DFT results

When trigonal Lu2Ge2O5 [P-3m1, no. 164] is calculated with rev-vdW-DF2, the atomic volume is 14.3 Å^3/atom.
We ran r²SCAN on rhombohedral CoNi2Si4 [R-3m, no. 166] and found that its atomic volume is 12.7 Å^3/atom.
When tetragonal LaZr2Ru2 [I4/mmm, no. 139] is calculated with GGA-PBEsol, the atomic volume is 21.9 Å^3/atom.
We ran GGA-PBEsol on tetragonal GePbC [I-4m2, no. 119] and found that its atomic volume is 19.5 Å^3/atom.
When scheelite-type ZrSiO4 is calculated with r²SCAN, the atomic volume is 9.9 Å^3/atom. Experiment gives it a volume of 10.09 Å³/atom (diffraction).
We ran MACE-MPA-0 (machine-learned potential) on tetragonal HoSb2O4I [P4/mmm, no. 123] and found that its atomic volume is 17.4 Å^3/atom.
When hexagonal HfPdNiAl [P6_3mc, no. 186] is calculated with rSCAN, the atomic volume is 15.5 Å^3/atom.
When TiSiO4 [Cmmm] is calculated with r²SCAN, the atomic volume is 9.1 Å^3/atom.
When La2Bi2In2O [I4/mmm] is calculated with optB86b-vdW, the atomic volume is 28.9 Å^3/atom.
When tetragonal Hf5TaAg2 [P-4m2, no. 115] (uniaxial strain ε = -2.4% along [001]) is calculated with GGA-PBEsol, the atomic volume is 19.1 Å^3/atom.
When Ag2FeCuP2O8 [P-4] is calculated with PET-OMat-S (machine-learned potential) (remark: doubtful: it relaxed to a cell whose proportions differ from the given one's by over 8%), the atomic volume is 14.3 Å^3/atom.
When monoclinic Pd4AgAu2 [C2/c, no. 15] is calculated with EAM (force field), the atomic volume is 15.6 Å^3/atom.